In the lab, I2Ni (R-3m) shows a = 3.929, c = 19.811 Å. Calculations on CdCl2-type I2Ni (R-3m) with revPBE+D3 (remark: D3 may have made this false) yield an a-axis lattice constant of 3.886 Å and a unit-cell edge length c of 18.558 Å.
Experiment gives ILi (Fm-3m) a bulk modulus of 19.2 GPa (rocksalt, 298 K, room-temperature data). With AFQMC, under hydrostatic pressure, we obtain for ILi (Fm-3m) (on the r2SCAN+rVV10 structure) (remark: in a supercell of 8 atoms, carried to the infinite crystal by the RPA) a bulk elastic modulus of 23 GPa.
With DFT (LDA), we obtain for pyrite-type S2Zn a ΔEf of -0.47 eV/atom.
Experimentally, BaO5Si2 (Pnma) has a static permittivity of 6.7 (polycrystal, 92% dense, Hakki-Coleman resonator). Calculations on BaO5Si2 (Pnma) with PBE+D3 yield a static k value of 8.2.